C14H8N2Se3 (Pca21) was studied in HSE06+D3, where its lattice constant a equals 16.20 Å, its b lattice parameter equals 12.69 Å, its c-axis length equals 6.582 Å, its density equals 2.165 g cm⁻³, its mean NN distance equals 1.243 Å and its minimum first-shell distance around N equals 1.322 Å. Measurements on it find a = 16.166, b = 12.751, c = 6.638 Å (296 K, diffraction, on the paper's own axes).
Within DFT (PBEsol), intermetallic CoCuAl4 (C2/m) is found to have a density of electronic states g(E) within roughly 0.2 eV on either side of the Fermi level of 0.317 states/eV per atom.
the tungsten germanide W2Ge3 (C2/m) was studied in PET-OMAD-S (machine-learned potential), where its V/N equals 16.7 Å3/atom.
C8H18N2O4 (C2/m) (at p = 3 GPa) was studied in HSE06+D3(BJ), where its lowest optical phonon frequency at Γ (imaginary shown as negative) equals -119.4 1/cm.
Within MACE-MPA-0 (machine-learned potential), the strontium ruthenium aluminum oxide Sr2RuAlO6 (Fm-3m) (remark: not the ground state) is found to have an isotropic aggregate VP of 6.884 km s⁻¹, a vt (polycrystal) of 3.820 km s⁻¹ and a Debye temperature ΘD from the average sound velocity of 556.6 K.
intermetallic Ta5Ru (C2/m) (biaxially strained by -1.5% in the (001) plane, cell otherwise fixed) was studied in r2SCAN meta-GGA, where its density of electronic states g(E) within roughly 0.2 eV on either side of the Fermi level equals 0.659 states/eV per atom, its strain energy per atom equals 13.16 meV per atom and its ⟨σ∥⟩ (tension positive) equals -8.261 GPa.
intermetallic Mn2In3 (P4/m) (constrained to the Ti2In3 lattice) was studied in DFT (PBEsol), where its calculated VBM–CBM gap equals 0.00 eV.
Within HSE06 hybrid DFT, SrAs2Se3S (P1) (54% unlike-species pairs, P1 ordering) is found to have a V/N of 29.2 Å3/atom.
intermetallic Mg3La3CoPd2 (P-62m) was studied in r2SCAN+rVV10, where its V/N equals 23.0 Å3/atom.
Within B3LYP, Ge4RuP4 (P1) is found to have a calculated VBM–CBM gap of 2.43 eV.
PbSi6C3Ge4 (R3m) was studied in r2SCAN meta-GGA, where its density of electronic states g(E) within roughly 0.4 eV on either side of the Fermi level equals 0.090 states/eV per atom.
the vanadium nickel silicide VNi2Si3 (Fmmm) was studied in DFT (PBEsol), where its V/N equals 13.2 Å3/atom.
TaRbP2O8 (C2/m) (uniaxial strain ∥ [001]: +1.5%, transverse dimensions constant) was studied in AM05 (remark: doubtful), where its directional harmonic mean hole mass ⟨1/mh*⟩⁻¹ equals 3.666 mₑ.
the nickel hafnium germanide Ni6HfGe4 (P-6m2) was studied in WC, where its V/N equals 13.0 Å3/atom.
Within vdW-DF2, the calcium zinc oxide CaZnO2 (Pmmn) (biaxially strained by +2.4% in the (001) plane, cell otherwise fixed) is found to have a calculated smallest valence-to-conduction band gap at the same k-point of 2.912 eV.
the sodium lithium lead chloride NaLiPb2Cl6 (R3) was studied in HSE06 hybrid DFT, where its CBM effective mass equals 1.31 mₑ.
Cd6HgS3Se4 (R3m) was studied in vdW-DF (remark: doubtful: it includes the strain energy of another functional's geometry), where its enthalpy of formation equals -0.51 eV atom⁻¹.
diindium sulfide (In2S) (Fmm2) was studied in CHGNet 0.3.0 (machine-learned potential) (remark: doubtful: it relaxed to a cell whose proportions differ from the given one's by over 8%), where its V/N equals 26.7 Å3/atom.
the hafnium niobium platinum sulfide HfNbPtS6 (P3m1) was studied in HSE06+D3(BJ) (remark: doubtful: it includes the strain energy of another functional's geometry), where its enthalpy of formation equals -1.16 eV atom⁻¹.
Within r2SCAN meta-GGA, HfMoTa2Si4 (Pmmm) is found to have a density of 9.913 g cm⁻³, a mean NN distance of 2.572 Å, a lattice constant a of 3.554 Å, a b lattice parameter of 4.691 Å, a c-axis length of 7.522 Å and an average distance from the Ta site to its 14 nearest neighbors of 2.947 Å.
intermetallic WCo2Ni (P4/mmm) was studied in MS1 (remark: doubtful: the average over energy may be far from the value at the Fermi level itself, and can even change the other way), where its density of electronic states g(E) within roughly 0.2 eV on either side of the Fermi level equals 0.620 states/eV per atom.
Within rev-vdW-DF2, CdGeTeO6 (P-31m) ((0001) in-plane biaxial strain of -1%) is found to have a density of electronic states g(E) within roughly 0.4 eV on either side of the Fermi level of 0.583 states/eV per atom, a strain energy per atom of 2.680 meV per atom and a ⟨σ∥⟩ (tension positive) of -3.108 GPa.
intermetallic Pt3Fe3Cu2 (Cmmm) was studied in DFT (PBEsol), where its calculated VBM–CBM gap equals 0.00 eV.
Within DFT (PBEsol), SrZrO3 (Pnma) (+2% biaxial strain in the (100) plane) is found to have a calculated VBM–CBM gap of 3.57 eV.